| Formula | Symmetry | Case | expt. | Theory | Result |
|---|---|---|---|---|---|
| CsCl-type iron monosilicide | - | - | FeSi (ε, B20, P213): band gap = 0.06 eV | GGA-PBEsol | calculated band gap 0.00 eV |
| chalcopyrite magnesium germanium diarsenide | - | - | - | r²SCAN | net magnetization 0.00 μ_B/atom |
| ZnGaPS | R3m | - | - | HSE06+D3 | volume per atom 19.5 Å³/atom |
| Sn2Pd3Ba | P6mm, No. 183 | - | - | r²SCAN | modulus of rigidity 27 GPa; modulus of elasticity 73 GPa |
| rhombohedral tin monotelluride | - | - | SnTe (Fm-3m): band gap = 0.2 eV; SnTe (rock salt, Fm-3m): band gap = 0.18 eV | HSE | calculated minimum direct energy gap 0.34 eV; calculated E_gap with SO coupling 0.18 eV |
| Cu2CaSi | P63/mmc, No. 194 | (10-13) surface | - | r²SCAN | workfunction 3.67 eV |
| face-centered cubic zinc metal | - | - | Zn (hexagonal, P63/mmc): density = 7.1 g/cm³; Zn (phase not stated): cohesive energy = 31.4 kcal/mol (latent heat of vaporization) | r²SCAN+rVV10 | ρ 7.71 g/cm^3; atomisation energy per atom 1.65 eV per atom; density of states at the Fermi level 0.287 per eV per atom |
| Zr4CaS8 | R-3m, No. 166 | (01-12) surface | - | r²SCAN+rVV10 | specific surface energy 0.69 J m⁻² |
| Ca3Ni2Ga9 | Immm | (001) surface, no spin | - | r²SCAN | specific surface energy 0.99 J m⁻² |
| Y4MgS2 | Cmcm | - | - | GGA-PBEsol | weighted surface energy of the Wulff shape 0.979 J m⁻²; Wulff area fraction of the main facet family 50 %; equilibrium crystal shape (ECS) flatness 1.08; elongation of the equilibrium morphology 1.09; equilibrium morphology sphericity 0.91; formation energy of a 5-nanometer particle -1.038 eV per atom |
| BaAg2 | P6/mmm | (10-12) surface | - | r²SCAN | specific surface energy 0.63 J m⁻² |
| FeYGe2O7 | C2/m, No. 12 | - | - | r²SCAN+U | ρ 4.90 g/cm^3; formation energy with respect to competing phases 24 meV/atom |
| Hf5K4O12 | P-3m1, No. 164 | neutral vacant oxygen site (VO), O-rich conditions | - | r²SCAN | E_form 6.70 eV |
| BeCu3S4 | I-42m, No. 121 | - | - | r²SCAN | volume per atom 16.5 Å³/atom |
| HgSrSb | C2/m, No. 12 | - | - | r²SCAN+rVV10 | ΔE_f -0.78 eV per atom |
| Ti2ZnN | P63/mmc | (10-10) surface | - | r²SCAN | specific surface energy 1.77 J m⁻² |